Simulation summary

| compound | space group | case | observed | theory | remark | result |
|---|---|---|---|---|---|---|
| cubic PbCsBr₃ | Pm-3m | (001) in-plane biaxial strain of -0.75% | unstrained PbCsBr3 (Pnma): hole mass 0.24 m_e (single crystal, angle-resolved photoelectron spectroscopy) | GGA-PBEsol | - | harmonic mean of the directional hole effective masses 0.106 m_e |
| InAlP2 | P-4m2 | +1.6% uniaxial strain along [001] | - | GFN1-xTB (tight binding) | - | mean atomic volume 23.9 Å3/atom |
| intermetallic WTaFe₂ | Fm-3m | - | - | PW91 | - | density of states within about 0.2 eV of the Fermi energy 0.877 states/eV per atom; Fermi velocity averaged over the Fermi surface 3.091 10⁵ m/s; spin polarisation near the Fermi level 58.35 %; highest spin moment of any atom 1.396 μ_B |
| perovskite-type Mn4C | Pm-3m | -2% biaxial strain in the (111) plane | - | TPSS | doubtful | net magnetic moment μ 0.04 μB per atom |
| intermetallic AgCu₃Ni₂Sn₂ | Pmm2 | - | - | r²SCAN | - | density of states within about 0.2 eV of the Fermi energy 0.419 states/eV per atom |
| rock-salt HfN | Fm-3m | - | - | MS2 | - | density of states within about 0.4 eV of the Fermi energy 0.284 states/eV per atom |
| BaCaNb2O6 | P4/mmm | - | - | GGA-PBEsol | without LO-TO splitting | highest phonon wavenumber at q = 0 (without LO–TO splitting) 689 cm^-1 |
| zinc aluminum carbide (ZnAlC) | F-43m | - | - | GGA-PBEsol | - | lattice constant a 5.242 Å; calculated density 4.814 g/cm³; average nearest-neighbor distance 2.270 Å |
| ordered Ba₀.₅Sr₀.₅HfO₃ | P4/mmm | - | - | GGA-PBE | doubtful: it includes the strain energy of another functional's geometry | ΔEf -3.29 eV per atom |
| Zr₂Ta₂C₃Si | R3m | - | - | r2SCAN+rVV10 | - | density of states within about 0.2 eV of the Fermi energy 0.289 states/eV per atom |
| intermetallic EuAgCu₅ | Pnma | - | - | PBE+U | - | lattice constant a 8.473 Å; unit cell dimension b 5.059 Å; c 10.58 Å |
| Na₄SeSO₈ | F222 | -1.2% uniaxial strain parallel to [100] | - | r²SCAN | - | E(ε) − E(0) 0.436 meV per atom; σ_uniaxial (tensile > 0) -0.863 GPa |
| 3R-TaS₂ | - | - | - | revPBE | - | density of states within about 0.2 eV of the Fermi energy 0.730 states/eV per atom; Fermi velocity averaged over the Fermi surface 2.772 10⁵ m/s |
| bismuth cobalt nickel oxide (Bi₂CoNiO₆) | P4mm | - | - | rev-vdW-DF2 | - | net magnetic moment μ 0.14 μB per atom |
| HgCdAsBr | R3m | - | - | GGA-PBE | - | mean atomic volume 33.2 Å3/atom |
| SnPbSSe | Pmm2 | -2.25% biaxial (001) strain at constant perpendicular cell length | - | GGA-PBE | - | lowest ω_opt(Γ) (< 0 if imaginary) 44.75 cm^-1 |